Within PBEsol, the (11-20) surface of InGaZnO4 (R3m) (6.6 Å film) is found to have an ionization potential (IP) of 6.3 eV. The (110) surface of Sc2PtLi (Fm-3m) (7.0 Å film) was studied in PBE, where its ⟨dNN⟩ equals 2.787 Å, its slab thickness between the outermost nuclei equals 6.407 Å and its minimum distance between any two atoms equals 2.674 Å. The (010) facet of Ge3SSeTe (#8) (4.0 Å film) was studied in PBE, where its calculated lowest direct bandgap equals 1.149 eV. The (100) facet of Ru2CuAl (#31) (8.6 Å film) was studied in MACE-MPA-0 (machine-learned potential), where its surface energy per unit area equals 1.7 J/m². Within PBEsol, Hf3As2S3 (#189) (remark: doubtful: the cell is unstable against strain in DFT) is found to have a c11 of 226.6 GPa, a c12 of 98.61 GPa, a c13 of 46.00 GPa, a c33 of 134.8 GPa and a c44 of -19.32 GPa. Within PBE, neutral platinum on the palladium site (PtPd) in PtPdSe2S2 (#14) (24-atom cell, from the pure elements) (remark: doubtful: it includes the strain energy of another functional's geometry) is found to have a ΔEf of 0.0 eV. ordered Na0.5Li0.5Sc2AuO4 (#2) was studied in PBE, where its electron effective mass equals 0.86 m_e. An atomically thin sheet of alpha-platinic oxide (#164) (5 layers) was studied in LDA, where its electron affinity χ equals 6.0 eV. The (111) facet of fluorite cadmium difluoride (6.3 Å film) was studied in HSE06@PBE, where its calculated lowest direct bandgap equals 5.473 eV. Measurements on bulk CdF2 (Fm-3m) find a smallest direct gap of 8.4 eV. The (110) facet of metallic silver (Ag) (#225) (8.8 Å film) was studied in PBEsol (remark: doubtful: it includes the strain energy of another functional's geometry), where its surface energy per unit area equals 1.2 J/m². Measurements on Ag (Fm-3m) find a mean surface energy of 1.14 J/m². The (0001) surface of alpha-quartz SiO2 (P3221) (14.7 Å film) was studied in PBE, where its slab thickness between the outermost nuclei equals 14.00 Å and its minimum distance between any two atoms equals 1.533 Å. Within PBEsol, chromium at the manganese position (CrMn) in manganese disulphide (MnS2) (#227) (25% Cr) is found to have a largest atomic spin magnetic moment of 2.679 μ_B.